First-principles data

crystal; symmetry; functional; remark; result; expt.
triclinic RhBi₂; -; r2SCAN+D4; -; volume 26 Å³/atom; RhBi2 (P21/c): volume 24.14 Å³/atom (diffraction)
Ca₂Tb₃Te₆; C2/m; r2SCAN+rVV10; 4f moments left out; magnetic moment 0.0 μB/atom; -
Ni₅B₃; I4/mcm; DFT (r2SCAN); -; "width of the hyperbolic range of photon energy 0.00 eV; chroma C* 6; lightness L* 81; redness a* 3; yellowness b* 5; least plasma energy over polarisations 2.82 eV"; -
Sr₂Cu₂In; Immm; DFT (PBEsol); -; "density 5.64 g/cm³; energy above competing phases 37 meV/atom; states at Fermi level 0.62 per eV per atom"; -